According to PET-OMat-S (machine-learned potential), PtFeNi6 (Fm-3m) (+1.5% biaxial strain in the (001) plane) has an atomic volume of 11.8 Å³ per atom.

According to r2SCAN, As2Pb2O7 (Fd-3m) has an atomic volume of 12.4 Å³ per atom.

According to PET-OMAD-S (machine-learned potential), Ba<sub>2</sub>LaNbS<sub>6</sub> (C2/m) (-0.8% (001) biaxial strain) has an atomic volume of 26.1 Å³ per atom.

At the PBEsol level, InGa2AlO6 (R3) (+3% uniaxial strain along [0001]) shows an atomic volume of 10.2 Å³ per atom.

Experiment gives unstrained MgSiO3 (Pbca) a volume of 10.39 Å³/atom (diffraction). According to PBE, high-temperature clinoenstatite (MgSiO3) (C2/c) (+0.5% biaxial strain in the (010) plane) has an atomic volume of 10.5 Å³ per atom.

At the r2SCAN level, Ba4PbTi5O15 (P4/mmm) (-1.5% uniaxial strain along [110]) shows an atomic volume of 12.6 Å³ per atom.

According to PBE, VMoS<sub>5</sub> (I4mm) has an atomic volume of 30.6 Å³ per atom.

At the EAM (force field) level, Fe<sub>3</sub>Co<sub>5</sub> (Pmm2) ([001] axis strained uniaxially by +0.75%) shows an atomic volume of 11.3 Å³ per atom.

At the GFN1-xTB (tight binding) level, ordered Sn<sub>0.25</sub>Ge<sub>0.375</sub>Si<sub>0.375</sub> (Cm) ([100] axis strained uniaxially by -2%) shows an atomic volume of 24.8 Å³ per atom.

In experiments on AgMg (Pm-3m), the volume is 18.16 Å³/atom (diffraction). According to PBE, CsCl-type AgMg has an atomic volume of 18.5 Å³ per atom.

Experiment gives IrGa (Pm-3m) a volume of 13.55 Å³/atom (diffraction). At the r2SCAN level, CsCl-type IrGa shows an atomic volume of 13.9 Å³ per atom.

At the PBEsol level, TaTiN<sub>2</sub> (P-6) shows an atomic volume of 10.7 Å³ per atom.

According to RPBE, AuCuSn<sub>2</sub> (P-3m1) (+2% (0001) biaxial strain) has an atomic volume of 22.9 Å³ per atom.

At the MACE-MPA-0 (machine-learned potential) level, CuPt-ordered GaAs<sub>0.5</sub>Sb<sub>0.5</sub> shows an atomic volume of 26.8 Å³ per atom.

At the MACE-MPA-0 (machine-learned potential) level, SrPdO<sub>2</sub> (P4/mmm) shows an atomic volume of 14.7 Å³ per atom.

According to PET-MAD-S 1.6+D3(BJ) (machine-learned potential), IGZO (R3m) has an atomic volume of 11.5 Å³ per atom.